ScBCO, sheet | DFT (LDA) | computed energy gap 0.33 eV
marcasite-type RuSb2 (Pnnm) | B3LYP | computed energy gap 1.07 eV [experimental value: band gap 0.29 eV (marcasite, single crystal, electrical resistivity)]
ordered W₀.₅Mo₀.₅Se₂ (Pmmn), under uniaxial strain of -1% in the [010] direction | HSE06+D3(BJ)-ATM | computed energy gap 1.21 eV [experimental value: W0.5Mo0.5Se2 (monolayer, P63/mmc): optical gap 1.57 eV (monolayer, 300 K, photoluminescence)]
SnPbO₂, nanosheet | DFT (PBEsol) | computed energy gap 2.60 eV